DFT (PBE) predicts that Cr4MoN5 (No. 166) has a DOS spin polarization near EF of 60.99 % and a maximum spin magnetic moment on a single atom of 2.601 Bohr magnetons.

DFT (r2SCAN) predicts that hafnium germanate (No. 115) has a conduction-band effective mass of 0.29 m_e.

DFT (PBE) gives AgTi3 (No. 221) ((001) in-plane biaxial strain of +2%) a mean atomic volume of 17 Å³ per atom. In experiments on unstrained AgTi3 (P4/mmm), the volume is 17.31 Å³/atom (diffraction).

DFT (PBE) gives NbRu (No. 123) (at 12 gigapascals) (remark: without LO-TO splitting) a top zone-centre optical mode of 168 cm⁻¹.